crystal	symmetry	system	theory	remark	result	measured
Ca3SiO5	P-43m	-	LDA	without LO-TO splitting	highest phonon wavenumber at q = 0 (without LO–TO splitting) 935 cm^-1	-
In5GaAsPSb4	Cm	-	PET-MAD-S 1.6 (machine-learned potential)	without LO-TO splitting	highest phonon wavenumber at q = 0 (without LO–TO splitting) 291 cm^-1	-
Ru2IrNi2Al5	P4mm	-1.5% uniaxial strain along [100]	PBEsol	-	atomic volume 13 Å3/atom	-
scheelite-type LuVO4	-	+0.5% biaxial strain in the (110) plane	r²SCAN	without LO-TO splitting	highest phonon wavenumber at q = 0 (without LO–TO splitting) 842 cm^-1	unstrained LuVO4 (I41/a): highest zone-centre phonon 830 cm⁻¹ (Raman)
MgCu4Zn	F-43m	-	r²SCAN	-	formation enthalpy -0.1 eV per atom	-
RbMg4P2As	P4/mmm	+2.4% uniaxial strain along [100]	r²SCAN	-	atomic volume 26 Å3/atom	-
Gd3C	Immm	-	PET-OMat-S (machine-learned potential)	-	softest optical mode frequency at q = 0 (negative if unstable) 80.58 cm^-1	-
CaAl2Cu4	I4/mmm	-	r2SCAN-L	doubtful: it includes the strain energy of another functional's geometry	formation enthalpy -0.2 eV per atom	-
InO	I4/mmm	-	PET-OMAD-S (machine-learned potential)	without LO-TO splitting	highest phonon wavenumber at q = 0 (without LO–TO splitting) 504 cm^-1	-
GaAl3N4	P-4m2	+1% biaxial strain in the (100) plane	r²SCAN	-	κl,avg (300 K) 116.7 W/(m·K); phonon thermal conductivity perpendicular to the c-axis at 300 K 140.2 W/(m·K); c-axis κ_lat at 300 K 69.56 W/(m·K); direction-averaged lattice contribution to the thermal conductivity at 300 K with every element isotopically pure 120.9 W/(m·K)	-
Mg2PtO4	Pbam	-	MACE-MPA-0 (machine-learned potential)	-	incompressibility 135 GPa	-
Cd2In2O5	R3m	-	HSE06	-	calculated smallest direct gap 1.602 eV	-